Simulation summary

Crystal & Symmetry & System & Functional & Remark & Result & experiment \\
\hline
In2Na2S3 & C2/m & - & DFT-PBE & - & a-axis length 6.941 Å; lattice constant b 12.01 Å; lattice parameter c 8.860 Å; volumetric mass density 3.459 g cm⁻³; nearest-neighbor distance averaged over all atoms 2.681 Å; β angle of the conventional unit cell 104.8 ° & - \\
W2VHfSi4 & Pmm2 & lattice fixed to that of HfTiW2Si4 & DFT (r2SCAN) & - & nearest-neighbor distance averaged over all atoms 2.574 Å; average V-site bond length (12 nearest neighbors) 2.829 Å & - \\
FeHfSr2O6 & Fm-3m & +1.6% biaxial strain parallel to (001) & DFT (LDA) & - & magnetic moment 0.20 μ_B/atom & - \\
CsKTeCl6 & F-43m & - & WC & - & electron effective mass 0.67 m₀ & - \\
cubic perovskite magnesium metastannate & - & - & HSE06@PBE & - & calculated minimum direct band gap 3.511 eV & - \\
AlInZr4N2 & P-6m2 & - & DFT-PBEsol & - & ΔE_f -1.23 eV atom⁻¹ & - \\
sodium trisulfide (Na2S3) & Cmc21 & - & r2SCAN+D3(BJ) & doubtful & m_h* (harmonic average over directions) 1.576 m₀ & - \\
TaFeSe2Te2 & P-6m2 & - & rVV10 & - & magnetic moment 0.29 μ_B/atom & - \\
HZO (HfZrO4) & - & isolated sheet, +2% in-plane uniaxial strain perpendicular to the shortest lattice vector, other dimensions fixed & HSE06@PBE & - & calculated minimum direct band gap 6.616 eV & - \\
wurtzite aluminum phosphide & P63mc & under an applied pressure of 1.5 GPa & PBE+D3 & - & minimum optical phonon frequency ω_min at the Γ point (imaginary modes negative) 98.60 cm⁻¹; one-third of the trace of the high-frequency dielectric tensor 8.146 & AlP (F-43m) at ambient pressure: electronic permittivity 7.54 \\
KLaNbRuO6 & F-43m & +3% uniaxial strain along [111] & DFT (r2SCAN) & - & magnetic moment 0.10 μ_B/atom & - \\
FeKTe2O6 & P63mc & - & PBE+U & - & largest local magnetic moment (spin contribution) 4.320 Bohr magnetons & - \\
Pt3Se4Te2 & P3m1 & - & PBE+D3(BJ) & - & volume 21.1 Å³/atom & - \\
Al2Sn2AgPd & P-6m2 & - & DFT-PBE & - & electronic density of states near the Fermi level (within about 0.2 eV) 0.337 states/eV per atom & - \\
GaBNP & P-6m2 & - & PBE+D3(BJ) & - & calculated minimum direct band gap 0.155 eV & - \\
Sn5MgO6 & - & isolated sheet & GLLB-SC & - & calculated minimum direct band gap 5.224 eV & - \\
GeSiO4 & Cmmm & - & DFT-PBEsol & - & ε(0) 12.2 & - \\
phenacite-type germanium nitride & - & -1.2% biaxial strain parallel to (0001) & DFT-PBEsol & without LO-TO splitting & highest optical phonon frequency at Γ 908 cm⁻¹ & unstrained Ge3N4 (Fd-3m): highest zone-centre phonon 856 cm⁻¹ (powder, Raman spectroscopy) \\
PtSnSe4 & - & isolated sheet & DFT-PBE & - & electron affinity (EA) 4.66 eV & - \\
Nb2Sr3S7 & C2/m & under an applied pressure of 2 GPa & DFT-PBEsol & - & a-axis length 6.689 Å; lattice constant b 6.685 Å; lattice parameter c 12.48 Å; volumetric mass density 4.157 g cm⁻³; nearest-neighbor distance averaged over all atoms 2.540 Å; minimum first-shell coordination distance d_min of S 2.364 Å & - \\
Ga2AlAs3 & Imm2 & -1.6% biaxial strain in the (001) plane & DFT-PBEsol & - & strain energy E_s 4.184 meV/atom; mean biaxial stress (tension positive) -1.861 GPa & - \\
cadmium sulfide (CdS) & P63/mmc & under an applied pressure of 3 GPa & DFT-PBE & - & volume 20.3 Å³/atom & CdS (F-43m) at ambient pressure: volume 24.81 Å³/atom (diffraction) \\
SbB7P8 & Imm2 & - & MACE-MPA-0 (machine-learned potential) & doubtful: it includes the strain energy of another functional's geometry & ΔE_f 0.40 eV atom⁻¹ & - \\
CuNaBr2 & R-3m & - & DFT (r2SCAN) & - & a-axis length 3.979 Å; lattice parameter c 19.51 Å; volumetric mass density 4.588 g cm⁻³; nearest-neighbor distance averaged over all atoms 2.766 Å & - \\